Simulation summary

The point defect Va_Te (q = 0) (site 1 of 2) in Y8SiBi3Te4 (R-3m, #166) (32-atom cell, from the pure elements) was studied in PBEsol, where its defect formation enthalpy ΔH_f equals 3.9 eV. Within PBEsol, NiO2F (110) (C222_1, #20) (7.9 Å film) is found to have a mean nearest-neighbour distance of 1.569 Å, a separation of the film's two opposite outermost atomic planes of 8.945 Å and a closest atom–atom distance of 1.242 Å. Within r2SCAN, the point defect Va_N (q = 0) (site 10 of 16) in ordered Si1.25Ge1.75N4 (P1, #1) (28-atom cell) is found to have an average outward displacement of the defect's nearest neighbors of -0.063 Å and a displacement d_max of the most displaced host atom of 0.273 Å. A (110)-oriented film of Ta3Ag2 (about 7 Å thick, with Cu for the outermost Ag) was studied in HSE06, where its computed electronic band gap equals 0.0 eV. Within r2SCAN, V3Si (Fm-3m) is found to have a volume of 13 Å³ per atom. Experimentally, V3Si (Pm-3n) has a volume of 13.15 Å³/atom (diffraction). Re substituting for Ni in Ni (Fm-3m) (1 in 27) was studied in r2SCAN, where its electronic DOS in a window of about ±0.4 eV centered on the Fermi energy equals 1.177 states/eV per atom, its spin polarization near the Fermi level equals -61.84 %, its M_tot per cell equals 16.55 μ_B and its highest spin moment of any atom equals 0.839 μ_B. AuAl (Pnma, #62) was studied in PBEsol, where its electronic DOS in a window of about ±0.2 eV centered on the Fermi energy equals 0.236 states/eV per atom. scheelite-type SrMoO4 (I41/a) was studied in r2SCAN, where its harmonic mean of the directional hole effective masses equals 2.533 m_e, its Hill-averaged shear modulus G_H equals 35.75 GPa, its Young's modulus (Voigt–Reuss–Hill average) equals 92.25 GPa, its second-order elastic constant C11 equals 123.2 GPa, its second-order elastic constant C12 equals 62.02 GPa and its second-order elastic constant C13 equals 46.32 GPa. In experiments on it, the shear modulus is 33 GPa, the Young's modulus is 87 GPa, the C11 is 115.46 GPa (single crystal), the C12 is 62 GPa (tetragonal, single crystal, 298 K) and the C13 is 48 GPa (ultrasound velocities). The (10-11) surface of V3Mn2Al2 (R-3m) (3.5 Å film) was studied in PBEsol, where its WF equals 4.1 eV. Within HSE06, Ga substituting for Zn (site 2 of 3) in ScZn3AlO6 (R3m) (1 in 12) is found to have a computed largest eigenvalue gap in the neighborhood of the Fermi level of 3.364 eV and a computed E_gap (HOMO-LUMO) of 0.000 eV. Hf2PdAu3 (110) (P4mm, #99) (7.4 Å film) was studied in PBEsol, where its surface energy equals 1.6 J/m². Within LDA, Y6Si2CI6 (C2/m, #12) is found to have a volume of 29 Å³ per atom. Within HSEsol, the (10-10) surface of GaAl2As3 (P63mc) (3.5 Å film) is found to have a computed smallest valence-to-conduction band gap at the same k-point of 2.926 eV. Ba4V2Se5S3 (P1, #1) was studied in vdW-DF2, where its net spin moment equals 0.1 μB per atom. BaCuTeO6 (P312, #149) was studied in SevenNet-0 (machine-learned potential), where its E_f equals -1.3 eV atom⁻¹. Within r2SCAN, Te (Pm-3m) is found to have a volume of 32 Å³ per atom. Experiment gives Te (P3121) a volume of 33.94 Å³/atom (diffraction).